First-principles data

compound & symmetry & functional & atomic volume [A^3/atom] & expt. \\
\hline
face-centered cubic niobium & - & PBE & 18.8 & Nb (Im-3m): volume 18.56 Å³/atom (diffraction) \\
trigonal TiMoTe4 & P-3m1, no. 164 & rev-vdW-DF2 & 26.1 & - \\
tetragonal Fe3Co2Ni & P4/mmm, no. 123 & PBEsol & 11.1 & - \\
orthorhombic cobalt digermanide (CoGe2) & Cmce, no. 64 & PET-OMAD-S (machine-learned potential) & 14.0 & - \\